{"compound": "gallium selenide", "space_group": "P63/mmc, no. 194", "system": "(10-10) surface plane, film 9.8 angstroms in thickness", "method": "revPBE+D3(BJ)", "WF [eV]": 4.7, "measured": "GaSe (P-6m2): work function = 5.2 eV (ultraviolet photoemission in ultrahigh vacuum)"}
{"compound": "Fe3Al", "space_group": "Fm-3m", "system": "(110) surface, 8.1 Å film", "method": "DFT-PBE", "mean nearest-neighbour distance [Å]": 2.456, "slab thickness between the outermost nuclei [Å]": 6.528, "separation of the closest pair of atoms [Å]": 2.407}